First-principles data

Mg2Y3In intermetallic [P-3m1]; GGA-PBEsol; minimum optical phonon frequency ω_min at the Γ point (imaginary modes negative) 74.77 1/cm
Sr2Ag2CoO2Se2 [I4/mmm]; PBEsol+DMFT; calculated band gap 1.34 eV
Zr4Ir4Si3Ge [Pm]; HSE; atomic volume 16.1 Å³ per atom
PtTi4Al5 intermetallic [P4/m]; GGA-PBEsol; density ρ 5.580 g/cm³; ⟨dNN⟩ 2.669 angstrom; unit-cell edge length a 7.189 angstrom; c 3.002 angstrom; average Ti-site bond length (8 nearest neighbors) 2.769 angstrom
In3AlP4 (indium aluminum phosphide) [R-3m], uniaxially strained by -3% along [0001]; r²SCAN; mean strain normal to the load axis 1.059 %
CdHgSi2P4 [I-4]; PET-OMat-S (machine-learned potential); incompressibility 75 GPa
MoRuSi (molybdenum ruthenium silicide) [Pnma]; HSE; calculated band gap 0.00 eV
SrV2O6 (strontium vanadium oxide) [P-31m]; r²SCAN (remark: doubtful); me* 1.74 m_0
NdCuSn3 intermetallic [I4mm]; HSE12 (remark: not the ground state); largest local magnetic moment (spin contribution) 3.127 Bohr magnetons
AgCuHgSnSe4 [Ama2]; SevenNet-0 (machine-learned potential); ΔHf -0.24 eV/atom
AlScPt2Ga2 intermetallic [P-3m1]; GGA-PBEsol; ΔHf -0.83 eV/atom
Li2TlGaSe4 (lithium thallium gallium selenide) [Ama2]; GGA-PBEsol; energy relative to the ordered I-4 structure 29.07 meV per atom
SrIr2SiGe [I4mm]; r²SCAN; ΔHf -0.84 eV/atom
gamma-Ni2SiO4; PBEsol+U+SOC; largest local magnetic moment (spin contribution) 1.782 Bohr magnetons; maximum on-site orbital magnetic moment (absolute value) 0.198 Bohr magnetons; vs experiment: Ni2SiO4 (Pnma): ordered moment 2.08 μB (for Ni, the larger of two sites' moments, at 2 K, by neutron diffraction, on a powder)
Ta7Ru intermetallic [Im-3m]; GGA-PBEsol; atomic volume 17.0 Å³ per atom
VS2 (vanadium sulfide) [Pa-3]; DFT-LDA (remark: doubtful); atomic volume 15.5 Å³ per atom